- LiAg2Ge in Fm-3m: PBEsol V/N 15.7 A^3/atom; vs measured: volume = 15.82 Å³/atom (diffraction)
- ScAlTe2H2 in Pmm2: PBEsol d_max from H to its first coordination shell 1.899 angstrom
- WSiC2 in P63mc: PBEsol (remark: doubtful: it includes the strain energy of another functional's geometry) formation energy 0.31 eV/atom
- CsRbFCl in P4/mmm: PET-MAD-S 1.6 (machine-learned potential) V/N 34.3 A^3/atom
- Ag2Al3 intermetallic in P-3m1, uniaxially strained by -3% along [0001]: EAM (force field) V/N 19.2 A^3/atom
- Fe2BSb in P21, +2.25% (001) biaxial strain: PBE average DOS within approximately ±0.2 eV of the Fermi level 0.645 states/eV per atom, spin polarization P close to the Fermi level -38.48 %, largest single-site spin moment (m_max) 2.323 Bohr magnetons, E_strained − E_unstrained 7.810 meV/atom, mean in-plane normal stress in the tension-positive convention 3.989 GPa
- Ni2GeSi in Pmc21, uniaxially strained by -3.6% along [100]: PBEsol d_max from Si to its first coordination shell 2.724 angstrom, strain averaged over the two transverse directions 1.687 %
- vanadium nitride (VN) in P63mc: PET-MAD-S 1.6 (machine-learned potential) elastic tensor component C44 44.56 GPa, Voigt-Reuss-Hill Poisson ratio ν_VRH 0.418, longitudinal sound speed in the polycrystalline material 7.423 km s⁻¹, isotropic aggregate V_S 2.785 km s⁻¹, θ_D from elastic constants 427.5 K; vs measured: VN (Fm-3m): Poisson's ratio = 0.256 (film, VRH average of measured elastic constants); VN (NaCl type, Fm-3m): Debye temperature = 527 K (298 K, diffraction, X-ray Debye-Waller factors)